Simulation summary

Task: estimate the DFT-LDA result for an ultrathin sheet of S2V (in-plane εxx = εyy = +2.4%) (remark: doubtful).
Answer: net spin moment 0.0 μB per atom

Q: What does PET-OMat-S (machine-learned potential) give for CaCdF4 (R-3m) (+1.5% biaxial strain in the (10-10) plane)?
A: The E(ε) − E(0) is 2.134 meV per atom and the average in-plane normal stress (+ tensile, − compressive) is 1.652 GPa.

Q: What does GFN1-xTB (tight binding) give for trigonal ordered Ge0.125Si0.875C (P3m1) (uniaxial strain ∥ [0001]: -1%)?
A: The cell volume per atom is 11 Å^3/atom.

Q: What does SevenNet-0 (machine-learned potential) give for hexagonal Co6Ge3Si3Zr (P-6m2) (under biaxial strain of +2.4% in the (0001) plane)?
A: The cell volume per atom is 13 Å^3/atom.

Task: estimate the GGA-PBEsol result for B2 AlNi (Pm-3m).
Answer: cell volume per atom 12 Å^3/atom
In experiments on it, the volume is 11.96 Å³/atom (diffraction).

Q: What does DFT-LDA give for tetragonal NbP (I4_1md)?
A: The cell volume per atom is 16 Å^3/atom.

Q: What does PBE+D3(BJ) give for trigonal ordered VS0.5Se1.5 (P3m1)?
A: The unit-cell parameter a is 3.255 Å, the length of lattice vector c is 12.12 Å, the mass per unit volume is 5.535 g/cm³, the mean nearest-neighbour (NN) spacing is 2.435 Å, the minimum first-shell distance around V is 2.348 Å and the distance from vanadium to the furthest atom in its first coordination sphere is 2.498 Å.

Q: What does SevenNet-l3i5 (machine-learned potential) give for orthorhombic ordered Hf0.6Zr0.4N (Immm)?
A: The bulk modulus B0 is 256 GPa.

Q: What does DFT-LDA give for monoclinic ordered PbGe0.5Si2.5 (Cm) (lattice parameters set to Sn2GeSi5 values) (remark: doubtful)?
A: The DOS within ~0.2 eV of EF is 0.087 states/eV per atom.

Task: estimate the GW (G0W0@PBE) result for trigonal O3ScY (P3m1) (lattice parameters set to InScO3 values).
Answer: computed lowest direct band-gap energy E_dir 6.191 eV

Task: estimate the MEAM (force field) result for tetragonal Fe (I4/mmm) (sheared by +6.75% between the [100] and [001] axes) (remark: doubtful).
Answer: E(ε) − E(0) 13.81 meV per atom and shear stress τ 5.561 GPa

Q: What does HSE give for YSc2Ga3N6 (P3m1)?
A: The computed lowest direct band-gap energy E_dir is 2.426 eV.

Q: What does GGA-PBEsol give for Fe2CoNi (I-4m2) (+1.2% uniaxial strain along [110])?
A: The unit-cell parameter a is 3.489 Å, the length of lattice vector c is 7.140 Å, the mass per unit volume is 8.762 g/cm³, the mean nearest-neighbour (NN) spacing is 2.454 Å, the minimum first-shell distance around Co is 2.454 Å and the distance from cobalt to the furthest atom in its first coordination sphere is 2.496 Å.

Q: What does GGA-PBE give for bcc Al?
A: The DOS within ~0.2 eV of EF is 0.426 states/eV per atom and the mean Fermi velocity ⟨vF⟩ is 15.79 10⁵ m/s.

Task: estimate the GGA-PBEsol result for Mg3ZnO4 (P4/mmm).
Answer: bulk modulus B0 167 GPa

Task: estimate the PET-OMat-S (machine-learned potential) result for orthorhombic CdPb2Se3 (Immm).
Answer: G_Hill 20.18 GPa, isotropic Young's modulus in the Voigt–Reuss–Hill (VRH) scheme 53.07 GPa, Hill-averaged Poisson ratio 0.315, polycrystalline longitudinal sound velocity 3.141 km s⁻¹, transverse elastic wave velocity in the polycrystal 1.633 km s⁻¹ and Debye temperature ΘD from the average sound velocity 179.3 K

Q: What does PET-OMat-S (machine-learned potential) give for cubic B6La (Pm-3m) (sheared by +1.5% between the [110] and [001] axes)?
A: The min. optical phonon freq. at Γ (imag. as negative) is 160.1 cm-1.

Task: estimate the BLYP result for CaAl2ZrO6 (R32) (remark: doubtful: it includes the strain energy of another functional's geometry).
Answer: heat of formation -3.2 eV per atom

Task: estimate the PBEsol+D3(BJ) result for monoclinic MgTe3Zn2 (Cm) (uniaxial strain ∥ [100]: +3%).
Answer: computed band gap 1.1 eV

Q: What does Stillinger-Weber (force field) give for trigonal ordered Cd0.5Zn0.5S0.875Se0.125 (P3m1) (remark: without LO-TO splitting)?
A: The top zone-centre optical mode is 448 cm-1.

Task: estimate the HSE result for rhombohedral LaO6Sc3 (R3) (lattice parameters set to Sc3InO6 values).
Answer: computed lowest direct band-gap energy E_dir 6.110 eV

Task: estimate the RPBE result for orthorhombic ordered MoSi0.5Ge1.5 (Amm2).
Answer: cell volume per atom 15 Å^3/atom

Q: What does GGA-PBE give for monoclinic P4PdZn (Pc) (-3% strain along [001], no Poisson relaxation)?
A: The harmonic average of the effective mass of holes over crystal directions is 0.551 m_0.

Task: estimate the DFT-LDA result for tetragonal Mo2N.
Answer: DOS within ~0.2 eV of EF 0.678 states/eV per atom

Task: estimate the GGA-PBE result for monoclinic AlInO3 (Cm) (under biaxial strain of +2% in the (010) plane).
Answer: cell volume per atom 12 Å^3/atom

Q: What does SCAN give for cubic ordered Sr0.5Ca0.5SnO3 (Fm-3m)?
A: The conduction-band effective mass is 0.23 m_0.

Task: estimate the GGA-PBE result for WMoN2 (Pmm2).
Answer: unit-cell parameter a 2.868 Å, lattice constant b 2.877 Å, length of lattice vector c 4.980 Å, mass per unit volume 12.44 g/cm³, mean nearest-neighbour (NN) spacing 2.176 Å and minimum first-shell distance around N 2.158 Å

Task: estimate the GGA-PBE result for an ultrathin sheet of ordered W0.75Mo0.25S1.75Te0.25 (in-plane εxx = εyy = -1.2%) (remark: doubtful).
Answer: harmonic average of the effective mass of holes over crystal directions 0.518 m_0

Task: estimate the GGA-PBEsol result for simple cubic Sn.
Answer: cell volume per atom 28 Å^3/atom
As measured, Sn (I41/amd) has a volume of 27.05 Å³/atom (diffraction).

Q: What does GGA-PBEsol give for orthorhombic NiPtZr2 (Amm2) (under biaxial strain of -1.5% in the (001) plane)?
A: The DOS within ~0.2 eV of EF is 0.581 states/eV per atom, the mean Fermi velocity ⟨vF⟩ is 3.502 10⁵ m/s, the E(ε) − E(0) is 6.757 meV per atom and the average in-plane normal stress (+ tensile, − compressive) is -4.130 GPa.

Q: What does rev-vdW-DF2 give for orthorhombic BrCrS (Pmmn) (at p = 2 GPa)?
A: The distance from chromium to the furthest atom in its first coordination sphere is 2.487 Å and the relative volume variation is -6.341 %.

Task: estimate the GGA-PBEsol result for monoclinic ordered Zr0.25Ti0.75Si0.75Ge0.25 (Pm) (under biaxial strain of +0.8% in the (001) plane).
Answer: computed band gap 0.0 eV